crystal, space group, system, experimental value, functional, remark, result
alpha-tungsten silicide, -, "(001) surface plane, slab thickness = 11.7 Å", -, PBE, doubtful: it includes the strain energy of another functional's geometry, specific surface energy 2.53 J/m²
monostrontium ruthenate, Pnma, -, volume 12.08 Å³/atom (diffraction), PBEsol, -, volume per atom 11.8 Å3/atom
rutile-type tungsten(IV) oxide, -, "(100) surface plane, slab thickness = 7.5 Å", -, PBEsol, -, calculated band-gap energy 0.00 eV
KH2OBr3, Pc, "neutral K vacancy, 28-atom cell", -, PBEsol, -, greatest distance moved by any host atom 1.077 Å